DFT results

Within DFT-HSE06, CdGeAs2 (space group C2) is found to have a cell volume per atom of 25.4 A^3/atom.
Within DFT-PBEsol, CaAu2O4 (space group I41/a) is found to have a computed bandgap energy of 1.73 eV.
LaAgIn5 (space group P4/mmm) was studied in DFT-HSE06, where its stiffness matrix element C33 equals 90.17 GPa, its stiffness matrix element C44 equals 20.34 GPa, its ν_VRH equals 0.308, its longitudinal sound speed in the polycrystalline material equals 3.359 km s⁻¹, its polycrystalline transverse sound velocity equals 1.770 km s⁻¹ and its Debye temperature Θ_D from the average sound velocity equals 199.1 K.
Within SevenNet-0 (machine-learned potential), Ta₃NbMo₂ (space group P4/mmm, #123) is found to have a Hill shear modulus of 32.07 GPa, a modulus of elasticity (Hill average) of 91.92 GPa, a stiffness matrix element C11 of 285.7 GPa, a stiffness matrix element C12 of 207.8 GPa, a stiffness matrix element C13 of 201.8 GPa and a stiffness matrix element C33 of 276.0 GPa.
Within DFT-HSE06, Ti₄GaSn (space group P6̄m2, #187) (remark: without LO-TO splitting) is found to have an ω_max(Γ) of 318 cm^-1.
In experiments on LaNbO4 (monoclinic fergusonite, C2/c), the highest zone-centre phonon is 803.4 cm⁻¹ (powder, 300 K, Raman spectroscopy). Within DFT-r2SCAN, LaNbO₄ (space group P2/c, #13) (remark: without LO-TO splitting) is found to have an ω_max(Γ) of 787 cm^-1.
As measured, unstrained LiNbO3 (R3c) has an optical gap of 3.72 eV (single crystal, nominally pure, congruent composition (Li-deficient), optical transmission edge). rhombohedral LiNbO₃ (space group R3c, #161) (under uniaxial strain of -1.2% in the [0001] direction) was studied in QSGW, where its computed bandgap energy equals 6.23 eV.
Within r2SCAN+SOC, MgZn₃Se₃Te (space group Amm2, #38) (under biaxial strain of -3% in the (001) plane) is found to have a computed direct band gap of 1.553 eV.
Within PBEsol+D3, Li₄AgCl₅ (space group R3̄m, #166) is found to have a cell volume per atom of 16.6 A^3/atom.
In experiments on unstrained CdP2 (P43212), the highest zone-centre phonon is 465.7 cm⁻¹ (single crystal, infrared reflectance). CdP₂ (space group Pna2₁, #33) (under biaxial strain of +2.4% in the (001) plane) was studied in DFT-r2SCAN (remark: without LO-TO splitting), where its ω_max(Γ) equals 455 cm^-1.
TiNiAl₂ (space group P4/mmm, #123) was studied in PBEsol+DMFT, where its largest local d moment surviving at long times in the paramagnet equals 0.247 Bohr magnetons, its max. instantaneous d moment equals 1.656 Bohr magnetons and its quasi-particle mass in units of the bare band mass equals 1.250.
In experiments on NiWO4 (P2/c), the volume is 10.65 Å³/atom (diffraction). Within BEEF-vdW, wolframite NiWO₄ (remark: not the ground state) is found to have a cell volume per atom of 11.1 A^3/atom.
GaAl₂N₃ (space group I4̄m2, #119) (at 3 GPa) was studied in DFT-PBEsol, where its lowest zone-center optical phonon frequency (negative if imaginary) equals 211.0 cm^-1, its κ_l,avg (300 K) equals 129.3 W/mK, its κ_L (⊥ c, 300 K) equals 154.9 W/mK and its average lattice thermal conductivity of the isotopically pure crystal at room temperature equals 135.7 W/mK.
InGaTe2 (space group P4/mmm) was studied in HSEsol, where its computed bandgap energy equals 0.00 eV.
VNbO₅ (space group P4/nmm, #129) was studied in evGW0@r2SCAN, where its computed direct band gap equals 3.587 eV.
Within DFT-PBEsol, In₄GaP₂Sb₃ (space group R3m, #160) is found to have a heat of formation of -0.10 eV per atom.
YPSe₄ (space group P1̄, #2) (at 0.5 GPa) was studied in HSE06+D3(BJ), where its computed bandgap energy equals 1.77 eV.
Within rev-vdW-DF2, Hf₃SeS₄Te (space group P1, #1) is found to have a computed bandgap energy of 0.58 eV.
Within DFT-r2SCAN, AgInSe₂ (space group R3̄m, #166) (uniaxially strained by +1.5% along [11̄00], zero transverse strain) is found to have a lowest zone-center optical phonon frequency (negative if imaginary) of 20.06 cm^-1.
MgRh₂In (space group R3̄m, #166) was studied in DFT-r2SCAN, where its volumetric mass density equals 9.196 g/cm^3, its avg. NN distance r_NN equals 2.725 angstrom, its unit-cell edge length a equals 4.449 angstrom, its cell length c equals 10.90 angstrom and its avg. NN distance at the Mg site (8 neighbors) equals 2.725 angstrom.
Li2CuBiS4 (space group I-42m) was studied in DFT-PBEsol, where its stiffness matrix element C33 equals 48.30 GPa, its stiffness matrix element C44 equals 17.39 GPa, its Γ-point frequency of the computational cell's topmost phonon branch equals 388.3 cm^-1, its ν_VRH equals 0.359, its longitudinal sound speed in the polycrystalline material equals 3.827 km s⁻¹ and its polycrystalline transverse sound velocity equals 1.793 km s⁻¹.
SiCN₂ (space group Pmn2₁, #31) was studied in PET-OMat-S (machine-learned potential), where its heat of formation equals -0.06 eV per atom.
CsCl-type PdAl (under biaxial strain of -1.2% in the (001) plane) was studied in EAM (force field) (remark: without LO-TO splitting), where its ω_max(Γ) equals 230 cm^-1.
In the lab, unstrained Ba2WO5 (Pnma) shows a band gap of 3.9 eV (powder, UV-vis diffuse reflectance). Ba₂WO₅ (space group Pnma, #62) (under uniaxial strain of +2.4% in the [100] direction) was studied in RS-DDH, where its computed direct band gap equals 5.026 eV.